Computed values

Pd₅Se₄ in P2₁/c by DFT-r2SCAN -> calculated density 8.27 g/cm^3, decomposition energy (negative if stable) 32 meV per atom, Fermi-level density of states 0.40 per eV per atom
VO[BO₂F(OH)] in P2₁2₁2₁ by r2SCAN+U+rVV10 -> atomic volume 9.4 A^3/atom
LaYMgTeSe₃ in Pnma by DFT-r2SCAN -> atomic volume 30.2 A^3/atom
KCu₂H₃P₂O₈F₂ in C2/m by DFT-HSE06 -> calculated direct gap Eg^dir 4.28 eV
Tm3Ru in Pnma, (031) surface by DFT-r2SCAN -> work function φ 3.18 eV
La₁₂UIr₅O₃₆ in P1̄ by DFT-r2SCAN -> total magnetic moment per atom 0.06 μ_B/atom
MgRh2Sn2 in P-3m1, (0001) surface by DFT-r2SCAN (remark: on (0001), nearest to Rh) -> r2SCAN E_act for surface dissociation of H₂ (gas-phase initial state) 0.55 eV, r2SCAN TS energy for H₂ dissociation relative to the gas-phase molecule and clean surface 0.55 eV
triclinic FeVO4 in P-1 by r2SCAN+U -> maximum local magnetic moment 3.99 μ_B, magnetisation μ0M 0.00 T, min(E_non-FM) − EFM -10 meV per magnetic atom; vs experiment: ordered moment 4.51 μB (for Fe, the largest of three sites, along the ellipse's major axis, at 2 K, by neutron diffraction)
antiperovskite Ca₃BiN in Pm3̄m by DFT-r2SCAN -> calculated VBM–CBM gap 0.73 eV
LiVO₃·H₂O in P1 by r2SCAN+rVV10 -> modulus of rigidity 28 GPa, elastic modulus (E) 74 GPa
Mg3Al2Ge3P8 in P-4 by DFT-HSE06 -> calculated direct gap Eg^dir 2.08 eV, calculated band gap including spin-orbit coupling 2.05 eV
AgTeO3 in P21/c by DFT-r2SCAN -> self-trapped hole level depth 1.15 eV, stabilisation energy of the self-trapped hole relative to the delocalised hole 0.51 eV
CaPtAl in Pnma, (201) surface plane by DFT-r2SCAN -> work function φ 3.35 eV
Y₁₂ScMg₄₅ in R3̄m by DFT-r2SCAN -> calculated density 2.54 g/cm^3, decomposition energy (negative if stable) 21 meV per atom, atomization energy per atom 2.32 eV per atom, Fermi-level density of states 0.66 per eV per atom
HgZn₆O₇ in P6₃ by DD-RSH-CAM with spin-orbit coupling -> calculated VBM–CBM gap 2.58 eV
La₂PtSb₂ in I4̄2d by DFT-HSE06 -> calculated VBM–CBM gap 0.00 eV
LaSc₄O₆ in Cmcm by DFT-r2SCAN -> calculated density 5.20 g/cm^3, decomposition energy (negative if stable) 98 meV per atom, atomization energy per atom 6.78 eV per atom, Fermi-level density of states 0.32 per eV per atom
Rh2Ir2Pt4P3 in I41md by DFT-r2SCAN -> K0 255 GPa
MnP-type IrSi in Pnma, (011) surface by DFT-r2SCAN -> CH₄ adsorption energy ΔE_ads in the molecular state from r2SCAN -0.06 eV
6H-RbMgCl3 in P63/mmc by r2SCAN+rVV10 -> atomic volume 24.9 A^3/atom; vs experiment: volume 25.54 Å³/atom (diffraction)
LaCu13 in Fm-3c by DFT-r2SCAN -> atomic volume 13.5 A^3/atom
ilmenite cadmium metastannate in R3̄, (0001) surface plane by DFT-r2SCAN -> ionisation energy 6.42 eV
ordered Mg₀.₇₅Cd₀.₂₅O in Pm3̄m by DFT-r2SCAN -> calculated direct gap Eg^dir 3.95 eV
Zr₂S in P4/nmm, (001) surface plane by r2SCAN+rVV10 -> work function φ 3.67 eV